HfTiGe2Si2 (space group C2) was studied in PBEsol, where its lattice constant a equals 5.000 Å, its lattice constant b equals 8.535 Å, its lattice constant c equals 5.065 Å, its density equals 7.552 g/cm³, its mean distance to the nearest neighbour equals 2.621 Å and its β of the conventional cell equals 119.5 °. Within PBEsol, ScYAlN3 (space group P3m1) is found to have a lattice constant a of 3.180 Å, a lattice constant c of 7.705 Å, a density of 4.992 g/cm³, a mean distance to the nearest neighbour of 2.210 Å and a mean distance from Y to its 6 nearest neighbours of 2.340 Å. Within PBEsol, Se substituting for Sb (next to 4 Ga) in In3Ga3As4Sb2 (space group P3m1) (1 in 6) is found to have a lattice constant a of 4.265 Å, a lattice constant c of 20.87 Å, a mean distance from the doped site to its 4 nearest neighbours of 2.594 Å and a change in volume per atom of -0.315 %. As measured, ZnSnP2 (I-42d) has a = 5.65, c = 11.3 Å and a density of 4.52 g/cm³ (chalcopyrite, 298 K, X-ray). Within LDA, chalcopyrite-type zinc tin phosphide is found to have a lattice constant a of 5.580 Å, a lattice constant c of 11.20 Å, a density of 4.688 g/cm³, a mean distance to the nearest neighbour of 2.381 Å and a shortest distance between two atoms of 2.340 Å. Zr substituting for Sc (site 1 of 2) in Sc4AlN5 (space group R-3m) (8.33% Zr) was studied in PBEsol, where its lattice constant a equals 3.112 Å, its lattice constant c equals 37.98 Å, its mean distance from the doped site to its 6 nearest neighbours equals 2.211 Å and its change in volume per atom equals 0.354 %. Within PBE, a (010) film of PdSn (slab thickness of about 8 Å) is found to have a lattice constant a of 6.219 Å, a lattice constant b of 6.433 Å, a mean distance to the nearest neighbour of 2.685 Å and a height between the outermost atoms of 6.078 Å. WMo2S6 (space group Cm) was studied in PBE+D3(BJ), where its lattice constant a equals 15.07 Å, its lattice constant b equals 3.154 Å, its lattice constant c equals 7.021 Å, its density equals 6.080 g/cm³, its mean distance to the nearest neighbour equals 2.400 Å and its β of the conventional cell equals 111.6 °. Measurements on unstrained InTe (B37, I4/mcm) find a = 8.444, c = 7.136 Å. Within PBEsol, indium monotelluride (InTe) (space group I4/mcm) (biaxially strained by +1% in the (001) plane) is found to have a lattice constant a of 8.416 Å and a lattice constant c of 7.013 Å. MnVSi2 (space group P2_1) was studied in PBEsol, where its lattice constant a equals 4.588 Å, its lattice constant b equals 4.601 Å, its lattice constant c equals 4.589 Å, its density equals 5.557 g/cm³, its mean distance to the nearest neighbour equals 2.318 Å and its β of the conventional cell equals 91.32 °. Na2Be2O3 (space group P2_1/c) was studied in r2SCAN, where its lattice constant a equals 4.892 Å, its lattice constant b equals 5.213 Å and its lattice constant c equals 5.321 Å. The Al_Sn defect in Cs4Au7Sn2 (space group R-3m) (1 in every 4 substituted) was studied in r2SCAN, where its lattice constant a equals 6.886 Å, its lattice constant c equals 29.52 Å, its mean distance from the doped site to its 4 nearest neighbours equals 2.604 Å and its change in volume per atom equals -1.839 %. Experiment gives MgAg (Pm-3m) a = 3.302 Å (diffraction) and a density of 6.033 g/cm³ (beta', single crystal, 300 K). CsCl-type MgAg was studied in PBEsol, where its lattice constant a equals 3.282 Å, its density equals 6.210 g/cm³, its mean distance to the nearest neighbour equals 2.842 Å and its mean distance from Ag to its 8 nearest neighbours equals 2.842 Å. The Cd_Ga defect in InGaPSb (space group R3m) (14.3% Cd-doped) was studied in PBEsol, where its lattice constant a equals 4.191 Å, its lattice constant c equals 21.36 Å, its mean distance from the doped site to its 4 nearest neighbours equals 2.670 Å and its change in volume per atom equals 0.068 %. Within PBEsol, the Si_Ga defect (site 4 of 6) in Ga6PAs5 (space group P3m1) (1 in every 18 substituted) is found to have a lattice constant a of 3.989 Å, a lattice constant c of 19.38 Å, a mean distance from the doped site to its 4 nearest neighbours of 2.347 Å and a change in volume per atom of 0.216 %. Within PBEsol, InAlPBi (space group Pmm2) is found to have a lattice constant a of 4.233 Å, a lattice constant b of 4.334 Å, a lattice constant c of 6.142 Å, a density of 5.626 g/cm³, a mean distance to the nearest neighbour of 2.546 Å and a mean distance from P to its 4 nearest neighbours of 2.521 Å. Within PBE, the Bi_Si defect (next to 5 Co, 2 Ru and 6 Si) in RuCo3Si4 (space group R3) (6.25% Bi-doped) is found to have a lattice constant a of 6.484 Å, a lattice constant c of 7.951 Å, a mean distance from the doped site to its 13 nearest neighbours of 2.754 Å and a change in volume per atom of 4.087 %.